Formula & Space group & Functional & Volume [Å³ per atom] & observed \\
\hline
SrHfF6 & Fm-3m, #225 & DFT (r2SCAN) & 21.6 & SrHfF6 (P21/c): volume 15.94 Å³/atom (293 K, diffraction) \\